compound & symmetry & case & experiment & functional & volume [Å³ per atom] \\
\hline
LiLuO2 & R-3m & - & - & MACE-MPA-0 (machine-learned potential) & 11.6 \\
YSc2GaN4 & R3m & - & - & DFT-PBE & 11.9 \\
WMoSe$_2$Te$_2$ & P3m1 & - & - & rev-vdW-DF2 & 22.9 \\
tetragonal zirconium(IV) oxide & - & (001) in-plane biaxial strain of -1.5% & unstrained ZrO2 (P42/nmc): volume 11.16 Å³/atom (diffraction) & r²SCAN+SOC & 11.0 \\